TbHg (Pm-3m): calculated and measured properties

Lattice constant a. In the lab it is 3.678 Å (diffraction). Calculations give 3.689 Å with DFT-PBEsol.

Volume. In the lab it is 25.12 Å³/atom (diffraction) and 24.88 Å³/atom (diffraction). Calculations give 26.08 Å³/atom with PET-OMat-S (machine-learned potential), 25.11 Å³/atom with DFT-PBEsol and 25.48 Å³/atom with DFT (r2SCAN).